Calculated properties

When AgCa2LiBr6 in R3, #146 is calculated with PBEsol+D3(BJ), the volume is 27 Å³ per atom.

We ran hybrid DFT (HSE06) on AlMo2Sb3 in P-4m2, #115 and found that its computed band gap is 0.0 eV.

When Zn2OS in I-42d, #122 is calculated with AM05, the hole mass (harmonic mean over directions) is 0.464 m_e.

When VCsS3 in C2221, #20 is calculated with hybrid DFT (HSE06), the computed smallest direct gap is 0.331 eV and the hole mass (harmonic mean over directions) is 0.973 m_e.

When Na4H2O2BrCl in Pm, #6 is calculated with r2SCAN+D3(BJ) (remark: doubtful), the hole mass (harmonic mean over directions) is 1.244 m_e.

When MgCu4In in F-43m is calculated with revTPSS, the computed band gap is 0.0 eV.

When Hf5C in R-3m, #166 is calculated with rev-vdW-DF2, the volume is 19 Å³ per atom.

When SnPd7 in Fm-3m, #225 is calculated with GFN1-xTB (tight binding), the volume is 15 Å³ per atom.

We ran DFT (LDA) on MnF3 in Pm-3m and found that its magnetic moment is 1.0 μB per atom.

We ran PET-OMat-S (machine-learned potential) on Ag2In2SeS3 in C2 and found that its formation energy is -0.4 eV per atom.

We ran DFT-PBEsol on CdNa2GeSe2S2 in C2, #5 and found that its mean distance from Se to its 2 nearest neighbours is 2.543 Å and its mean distance from S to its 2 nearest neighbours is 2.398 Å.

We ran DFT (r2SCAN) on Ca2RbCl5 in Immm, #71 (at 4.5 GPa) and found that its lowest optical phonon at the zone centre (negative if imaginary) is 76.64 cm⁻¹, its mean electronic relative permittivity is 2.950 and its long-wavelength refractive index (mean over directions) is 1.718.

When PbOsBe in I4mm, #107 is calculated with MACE-MPA-0 (machine-learned potential), the lowest optical phonon at the zone centre (negative if imaginary) is 50.27 cm⁻¹.

We ran DFT (r2SCAN) on PbSrTeO6 in P312, #149 and found that its volume is 15 Å³ per atom.

When Ga2PdS4 in C2/m, #12 (on the lattice of FeGa2S4) is calculated with MN12-SX, the computed band gap is 0.0 eV.

We ran hybrid DFT (HSE06) on TiYB4 in Pmmm, #47 and found that its density of states within about 0.4 eV of the Fermi level is 0.179 states/eV per atom.

We ran DFT (r2SCAN) on ordered Mg0.5Zn0.5KF3 in Fm-3m, #225 and found that its static dielectric constant is 7.

We ran DFT-PBEsol on ordered GaP0.6Sb0.4 in R3m, #160 (+3% biaxial strain in the (11-20) plane) (remark: without LO-TO splitting) and found that its highest zone-center phonon is 333 cm⁻¹.

We ran DFT-PBEsol on η-AuSn4 in Ccce and found that its volume is 25 Å³ per atom. Experimentally, AuSn4 (Aea2) has a volume of 24.84 Å³/atom (diffraction).

We ran DFT (r2SCAN) on lithium tetraselenophosphate (Li3PSe4) in P-43m, #215 and found that its electron effective mass is 0.72 electron masses.

We ran AFQMC on tellurium(IV) oxide (TeO2) in Fdd2, #43 and found that its cohesive energy is 3.636 eV/atom. In the lab, TeO2 (P41212) shows a cohesive energy of 3.57 eV per atom (heats of formation).

When Pt2MnMg in Pmmm, #47 (at 3 GPa) is calculated with DFT (r2SCAN), the longest distance from Pt to its first shell of neighbours is 2.919 Å and the change in volume is -1.839 %.

We ran WC on Nb3TiTa2 in R-3m, #166 and found that its density of states within about 0.2 eV of the Fermi level is 1.091 states/eV per atom.

We ran PET-OMat-S (machine-learned potential) on Na6K3As2P in Immm, #71 (-1.5% biaxial strain in the (010) plane) and found that its lowest optical phonon at the zone centre (negative if imaginary) is 50.36 cm⁻¹.